DFT results

With PBE, we obtain for orthorhombic InI [Cmcm] an electron effective mass m* of 0.23 mₑ.

Calculations on tetragonal PbTiO3 [P4mm] with PET-MAD-S 1.6 (machine-learned potential) yield a mean atomic volume of 13.1 Å3/atom. In the lab, it shows a volume of 12.62 Å³/atom (298 K, diffraction).